{"formula": "Heusler InNi₂Mg", "xc": "DFT-PBEsol", "atomic volume [Å^3/atom]": 14.2}
{"formula": "Pt", "sg": "Fm-3m", "xc": "DFT-PBEsol", "DOS near E_F (about ±0.2 eV) [states/eV per atom]": 1.798, "Fermi velocity averaged over the Fermi surface [10⁵ m/s]": 4.246, "Hill shear modulus [GPa]": 65.55, "Young's modulus E in the Hill approximation [GPa]": 182.6, "elastic stiffness c11 [GPa]": 350.9, "elastic stiffness c12 [GPa]": 251.2, "lab value": "shear modulus = 61 GPa (fcc), Young's modulus = 168 GPa (293 K), C11 = 347 GPa (cubic, single crystal, 298 K), C12 = 251 GPa (cubic, single crystal, 298 K)"}
{"formula": "cubic BiZrLaKO₆", "sg": "F4̄3m", "xc": "MACE-MPA-0 (machine-learned potential)", "lowest zone-centre optic mode frequency (negative when imaginary) [1/cm]": -258.9}
{"formula": "InScO3", "sg": "R3c", "xc": "DFT-PBEsol", "density ρ [g/cc]": 5.657, "mean nearest-neighbour distance [Å]": 2.074, "lattice parameter a [Å]": 5.410, "cell parameter along the c axis [Å]": 14.44, "⟨d_NN⟩ (In site, 6-fold coordination) [Å]": 2.200}
{"formula": "MgInAlO4", "sg": "R3m", "xc": "PBE+rVV10L", "electron effective mass [m0]": 0.30}
{"formula": "pyrite-type MgTe2", "sg": "Pa-3", "case": "+3% biaxial strain in the (111) plane", "xc": "DFT-PBEsol", "lowest zone-centre optic mode frequency (negative when imaginary) [1/cm]": 51.92}
{"formula": "Au2Pb", "sg": "Fd-3m", "case": "+3.6% biaxial strain in the (110) plane, other dimensions held", "xc": "LDA (VWN)", "computed electronic band gap [eV]": 0.00, "lab value": "unstrained Au2Pb (Fd-3m): band gap = 0 eV (a metal, no gap)"}
{"formula": "orthorhombic ordered Sn₀.₅Si₀.₅O₂", "sg": "Cmmm", "xc": "r²SCAN+D3(BJ)", "atomic volume [Å^3/atom]": 9.8}
{"formula": "tetragonal Ni₃IrTi₄", "sg": "P4/mmm", "xc": "MACE-MPA-0 (machine-learned potential)", "elastic stiffness c11 [GPa]": 147.7, "elastic stiffness c12 [GPa]": 151.3, "elastic stiffness c13 [GPa]": 153.8, "elastic stiffness c33 [GPa]": 165.2, "elastic stiffness c44 [GPa]": 56.57}
{"formula": "MgZnO2", "sg": "R-3m", "xc": "rigid-ion Morse (force field)", "energy difference ΔE relative to Cmmm (form 1) [meV/atom]": -122.0}
{"formula": "rhombohedral BiAsSe₂Te", "sg": "R3m", "case": "on the lattice of BiSbSe2Te", "xc": "PBE+D3(BJ)", "remark": "without LO-TO splitting", "highest-frequency Γ mode without LO–TO splitting [1/cm]": 183}
{"formula": "Ga3InAlN5", "sg": "Cm", "xc": "DFT-r2SCAN", "electron effective mass [m0]": 0.28}
{"formula": "monoclinic ordered Sn₀.₂₅Ge₀.₂₅Si₀.₅O₂", "sg": "C2", "xc": "PW91", "hole effective mass (harmonic mean over directions) [m0]": 3.209}
{"formula": "cubic ordered In₀.₂₅Al₀.₇₅As", "sg": "P4̄3m", "case": "+2.25% uniaxial strain along [001], other dimensions held", "xc": "GLLB-SC", "electron effective mass [m0]": 0.11}
{"formula": "monoclinic ordered Hf₀.₂₅Zr₀.₅Ti₀.₂₅O₂", "sg": "P2", "xc": "DFT-r2SCAN", "electron effective mass [m0]": 0.93}
{"formula": "high quartz (silicon(IV) oxide)", "case": "at 4 GPa", "xc": "MS2", "atomic volume [Å^3/atom]": 13.3, "lab value": "SiO2 (P6222) at ambient pressure: volume = 13.23 Å³/atom (diffraction)"}